DFT results

Task: estimate the DFT-PBE result for nickel-site cobalt (Co_{Ni}) (next to 4 Fe, 4 Ni and 4 Pd) in orthorhombic MnFe2Pd4Ni5 in Pmm2 (20% Co).
Answer: N(E) within ~0.4 eV of E_F 0.802 states/eV per atom, spin polarization near the Fermi level -42.66 %, net magnetic moment of the simulation cell (spin only) 15.11 Bohr magnetons and largest single-site spin moment (m_max) 3.477 Bohr magnetons

Q: What does DFT-PBEsol give for tetragonal LaBC in I4mm?
A: The N(E) within ~0.4 eV of E_F is 0.475 states/eV per atom.

Q: What does DFT (LDA) give for vanadium-site iron (Fe_{V}) in hexagonal MoVS4 in P-6m2 (1 in 4)?
A: The N(E) within ~0.4 eV of E_F is 0.180 states/eV per atom, the net magnetic moment of the simulation cell (spin only) is 0.000 Bohr magnetons and the largest single-site spin moment (m_max) is 0.000 Bohr magnetons.

Task: estimate the PBE+D3(BJ) result for selenium-site bismuth (Bi_{Se}) (next to 3 Nb) in trigonal ScNbS2Se2 in P3m1 (1 in 8).
Answer: N(E) within ~0.4 eV of E_F 0.470 states/eV per atom

Task: estimate the DFT-PBEsol result for the neutral oxygen interstitial (O_{i}) in orthorhombic NbWMoSi6 in Fmm2 (27-atom cell).
Answer: N(E) within ~0.4 eV of E_F 0.241 states/eV per atom

Q: What does DFT-PBEsol give for a neutral vacant niobium site (Va_{Nb}) in a sheet of niobium diselenide (under +2.4% of biaxial strain in its plane, 36-atom cell) (remark: doubtful)?
A: The N(E) within ~0.4 eV of E_F is 0.708 states/eV per atom.

Q: What does DFT-r2SCAN give for cubic MgAg2Cd in Fm-3m?
A: The N(E) within ~0.4 eV of E_F is 0.269 states/eV per atom.

Task: estimate the DFT-PBE result for KMnP in P4/nmm (under -1.5% of biaxial strain in the (001) plane) (remark: not the ground state).
Answer: N(E) within ~0.4 eV of E_F 0.684 states/eV per atom, spin polarization near the Fermi level -35.46 % and largest single-site spin moment (m_max) 1.765 Bohr magnetons
In the lab, unstrained KMnP (P4/nmm) shows an ordered moment of 3.96 μB (powder, for Mn, 12 K, neutron diffraction).